When SrAlO$_3$ (No. 221) is calculated with TPSS, the volume is 11.1 Å³/atom.

When BaSrO$_2$ (No. 51) is calculated with PET-OMAD-S (machine-learned potential), the volume is 18.5 Å³/atom.

We ran LAK on Hg2SnGeP4 (I-4) and found that its volume is 25.1 Å³/atom.

We ran HSE06 on NaAgCdSnO$_4$ (No. 82) and found that its volume is 16.2 Å³/atom.

We ran r2SCAN on Cd$_2$Hg$_3$Te$_5$ (No. 160) and found that its volume is 35.4 Å³/atom.

We ran GAM on Ge$_2$N$_2$O (No. 36) and found that its volume is 14.2 Å³/atom. When Ge2N2O (Cmc21) is measured, the volume is 13.68 Å³/atom (diffraction).

We ran OFR2 on BaPtSi$_3$ (No. 107) and found that its volume is 19.4 Å³/atom.

We ran BEEF-vdW on MoZnB$_4$ (No. 71) and found that its volume is 9.0 Å³/atom.

When ZrSn$_2$S$_3$Se$_3$ (No. 156) (under uniaxial strain of +0.75% in the [11$\bar{2}$0] direction) is calculated with rVV10, the volume is 25.1 Å³/atom.

When LaPdGaN (No. 129) is calculated with PBEsol, the volume is 17.1 Å³/atom.

When delafossite CuCoO$_2$ (No. 166) is calculated with SG4, the volume is 9.7 Å³/atom. Experimentally, it has a volume of 10.05 Å³/atom (diffraction).

When Sn$_7$Pb (No. 215) is calculated with HSE06, the volume is 36.0 Å³/atom.

We ran MS2 on B2 CoAl and found that its volume is 11.3 Å³/atom.

When Be$_3$Cd$_2$STe$_4$ (No. 8) is calculated with HSE06, the volume is 25.0 Å³/atom.

When WGe$_2$ (No. 139) (under uniaxial strain of -0.75% in the [100] direction) is calculated with BEEF-vdW, the volume is 15.4 Å³/atom.

We ran PET-OMat-S (machine-learned potential) on HfTaCSb (No. 186) and found that its volume is 16.7 Å³/atom.